DFT (PBEsol) run on SrTiO3 (P4/mbm), -0.8% biaxial strain in the (110) plane finished: E(ε) − E(0) = 2.059 meV per atom, ⟨σ∥⟩ (tension positive) = -3.259 GPa
r2SCAN+D3(BJ) run on TaReS2Te2 (P-6m2) finished: computed energy band gap = 0.0 eV
DFT (PBE) run on ReSTe (P-6m2) finished: net magnetization = 0.1 μB/atom
DFT-LDA run on SnSi4C5 (R3m), +2% biaxial strain in the (10-10) plane, other dimensions held finished: computed energy band gap = 0.3 eV
PET-OMat-S+D3(BJ) (machine-learned potential) run on BiCuSeO (P4/nmm) finished: lowest zone-centre optic mode frequency (negative when imaginary) = 57.27 cm^-1
MS2 run on Mn3CuZn4 (Im-3m, no. 229) finished: net magnetization = 0.0 μB/atom
DFT (PBE) run on tetragonal Ruddlesden-Popper Sr3Hf2O7, uniaxially strained by +2.4% along [110], zero transverse strain finished: electron band mass = 0.53 m0
DFT (PBE) run on Bi2O2Se (I4/mmm) finished: computed Eg (direct) = 1.162 eV
PET-OMat-S+D3(BJ) (machine-learned potential) run on YAgSTe (Pmm2, no. 25), ε_biax = -2% in the (001) plane finished: E(ε) − E(0) = 5.484 meV per atom, ⟨σ∥⟩ (tension positive) = -1.806 GPa
PBE+D3(BJ) run on bismuth antimonate (P2_1/c, no. 14) finished: computed Eg (direct) = 1.593 eV
DFT (PBEsol) run on Al3PAs2 (Cmc21), +1.5% uniaxial strain along [010] finished: electron band mass = 0.31 m0
PET-OMat-S (machine-learned potential) run on orthorhombic iron diselenide finished: cell volume per atom = 17 Å³/atom; vs observed: volume = 16.52 Å³/atom (198 K, diffraction)
DFT-LDA run on Pb2TiSnO6 (Pmm2) finished: lowest zone-centre optic mode frequency (negative when imaginary) = -26.44 cm^-1
AM05 run on MnS2 (Pa-3) finished: net magnetization = 0.3 μB/atom
DFT (r2SCAN) run on TiTaAl6 (Cmmm, no. 65) (remark: doubtful: it includes the strain energy of another functional's geometry) finished: E_form = -0.4 eV per atom
DFT (PBE) run on Zr3Co6Ga2 (Im-3m, no. 229) finished: cell volume per atom = 14 Å³/atom